We ran Boltzmann equation in r2SCAN, with Se's mass set to 127.6 on Cu3PSe2S2 (space group Pmn21) (temperature: 300, mass of: Se, mass: 127.6) and found that its directionally averaged κ_L at room temperature from the r2SCAN phonon BTE with one element's mass altered is 2.64 W m-1 K-1, its lattice thermal conductivity along the most conductive direction at room temperature (BTE, r2SCAN, atomic mass of one element changed) is 2.99 W m-1 K-1, its minimum over directions of the lattice thermal conductivity κ_l at room temperature from r2SCAN Boltzmann transport with mass substitution on one element is 2.26 W m-1 K-1, its κ_L,max/κ_L,min at room temperature (r²SCAN, BTE, mass of one element modified) is 1.32, its isotopically pure average lattice thermal conductivity at room temperature (r2SCAN, BTE, one element's mass changed) is 2.66 W m-1 K-1 and its average frequency-normalised phonon broadening at room temperature from Boltzmann transport in r2SCAN with a modified mass for one element is 3.34 %.
When GaCr4S8 (space group F-43m, #216) is calculated with HSE06, the calculated energy gap is 0.00 eV.
We ran HSE06+D3 on InGeSe (space group R-3m, #166) (temperature: 300) and found that its c-axis lattice thermal conductivity at room temperature from the Boltzmann transport equation with HSE06 is 2.76 W m-1 K-1.
We ran HSE06 on Sr3As4 (space group Fdd2, #43) and found that its calculated smallest direct gap is 1.45 eV, its calculated band gap including spin-orbit coupling is 1.16 eV, its theoretical density is 4.64 g/cm³ and its E_hull (compound itself excluded from the hull) is -5 meV/atom.
We ran HSE06 on MgZnSi2Sb4 (space group I-4, #82) and found that its calculated smallest direct gap is 1.20 eV, its theoretical density is 4.56 g/cm³ and its E_hull (compound itself excluded from the hull) is 81 meV/atom.
When Cu2MoO5 (space group C2/m, #12) (temperature: 300) is calculated with HSE06, the Γ_4ph/Γ_total of heat-carrying modes (300 K, BTE, HSE06) is 35.2 % and the κ-weighted median phonon MFP (HSE06, BTE, 300 K) is 6.1 nm.
We ran r2SCAN+rVV10 on TlGe3SbTe5 (space group R3m, #160) and found that its atomic volume is 29.3 Å^3/atom.
We ran r2SCAN on the (010) face of In8SiO14 (space group Pmc2_1, #26) and found that its surface energy γ is 0.84 J m-2.
When wurtzite-derived Zn3MoN4 is calculated with Boltzmann equation in r2SCAN, the wave-like tunneling fraction of the lattice thermal conductivity at room temperature from the Boltzmann transport equation with r2SCAN is 1.00 %, the κ_ph anisotropy ratio (max/min, 300 K, r2SCAN-BTE) is 1.22, the lattice thermal conductivity along the least conductive direction at room temperature (BTE, r2SCAN) is 28.82 W m-1 K-1, the mean relative phonon linewidth at room temperature (BTE, r2SCAN) is 1.10 %, the average κ_L at room temperature (BTE, r2SCAN) is 31.43 W m-1 K-1 and the average lattice thermal conductivity at room temperature for a grain size of 20 nm (r2SCAN) is 5.49 W m-1 K-1.
When Rb2InGe4As7 (space group Cm, #8) is calculated with r2SCAN, the magnetic moment per atom is 0.00 μ_B/atom.
When PtSn4 (space group Ccce) is calculated with r2SCAN+rVV10, the theoretical density is 9.45 g/cm³, the E_hull (compound itself excluded from the hull) is 14 meV/atom, the E_coh is 4.26 eV/atom and the total DOS at the Fermi energy is 0.27 per eV per atom.
When Heusler Cu2HfAl (space group Fm-3m, #225) is calculated with r2SCAN, the width of the energy window where the principal components of Re ε differ in sign is 0.00 eV, the CIE 1976 a,b chroma is 15, the lightness L* is 75.3, the CIE a* is 1, the yellowness (b*) is 15 and the smallest principal value of ħω_p is 5.83 eV.
When Sc2(SeO3)3 (space group P63/m) is calculated with DD-r2SCANH with spin-orbit coupling, the calculated energy gap is 7.34 eV.
We ran r2SCAN+U on Ba2SrY2Cu2PtO10 (space group C2/m, #12) and found that its magnetic moment per atom is 0.00 μ_B/atom.
We ran HSE06 on Tl2SnSb2S6 (space group P-3, #147) and found that its p-type Fermi surface complexity factor calculated with the HSE06 hybrid functional is 8.2, its m_h* in the lightest direction (HSE06) is 1.19 m₀, its largest eigenvalue of the HSE06 hole effective mass tensor is 3.22 m₀, its minimum vertical separation between the two highest valence bands near the VBM (HSE06) is 0.00 eV, its assured N_v*K* for holes (HSE06) is 5.2 and its assured DOS mass m_d* for holes from HSE06 is 3.17 m₀.
We ran r2SCAN on YCu4P2 (space group R-3m, #166) and found that its calculated energy gap is 0.00 eV.
When ordered MgTe0.75Se0.25 (space group P-4m2, #115) is calculated with DD-RSH-CAM with spin-orbit coupling, the calculated energy by which the lowest direct gap exceeds the band gap with the DD-RSH-CAM functional is 0.00 eV.
When Pt2Sn3 (space group P6_3/mmc, #194) (gap: HSE06, wavelength: 193, period: 100, width: 30, height: 150) is calculated with r2SCAN, with independent particles, the film RI at 193 nm is 1.41 and the extinction coefficient k of the film at 193 nm is 2.09.
We ran r2SCAN on Hg3Te2Se (space group Imm2, #44) and found that its bulk elastic modulus is 43 GPa.
We ran PBEsol+U+V (U and V by linear response) on Sr2V3O9 (space group Cc, #9) (element: V) and found that its fundamental gap from Hubbard-corrected PBEsol (PBEsol+U+V) is 3.60 eV.
When Ti5P3 (space group Pnma) is calculated with r2SCAN, the theoretical density is 4.70 g/cm³, the E_hull (compound itself excluded from the hull) is 22 meV/atom, the E_coh is 5.42 eV/atom and the total DOS at the Fermi energy is 0.56 per eV per atom. When Ti5P3 (P63/mcm) is measured, the density is 4.82 g/cm³ (X-ray).
When the (101) face of Sr14Nb6O29 (space group P1, #1) is calculated with r2SCAN+rVV10 (remark: perhaps lowered by a distortion), the surface energy γ is 1.08 J m-2.
When Ti3AlN (space group Cmcm) is calculated with isotropic Eliashberg theory in r2SCAN, the isotropic Eliashberg T_c is 0.0 K.
When ZnTe (zinc telluride) is calculated with r2SCAN, the largest principal value of the r2SCAN BTE lattice thermal conductivity tensor at room temperature is 18.97 W m-1 K-1 and the r2SCAN isotope effect P = (κ_pure − κ_nat)/κ_nat on the lattice thermal conductivity at room temperature is 4.2 %.
When AlB2-type vanadium diboride is calculated with phonons alone in PBEsol, at 300 K, the electron mean free path at room temperature is 10.1 nm.
When BaGe7P12 (space group R-3, #148) is calculated with r2SCAN+rVV10, the calculated energy gap is 1.29 eV. In experiments on it, the band gap is 1.6 eV (powder, diffuse reflectance).
When EuLu2O4 (space group Pnma, #62) is calculated with r2SCAN, the bulk elastic modulus is 135 GPa.
We ran r2SCAN+rVV10 on the (110) face of Sr7Bi3O2 (space group I4/mmm, #139) and found that its electron work function is 2.50 eV.
We ran r2SCAN+rVV10 on MnHfI6 (space group P-31c) and found that its max. atomic moment is 4.52 μ_B, its J_s is 0.00 T and its energy of the lowest non-ferromagnetic order relative to the ferromagnetic state is -1 meV per magnetic atom.
When the (102) face of CuBe2GaSe4 (space group I-4, #82) is calculated with r2SCAN+rVV10, the surface energy γ is 0.64 J m-2.
We ran r2SCAN on SrCuO2 (space group Cmcm, #63) and found that its bulk elastic modulus is 101 GPa.
We ran derived from AMSET without the carriers' screening of phonons (r2SCAN's bands fitted to HSE06's, with spin-orbit coupling), and from the phonons' Boltzmann equation (r2SCAN+rVV10) on Bi2OS2 (space group P4/nmm, #129) and found that its peak n-type ZT at 600 K with the lattice thermal conductivity scaled from 300 K is 0.513.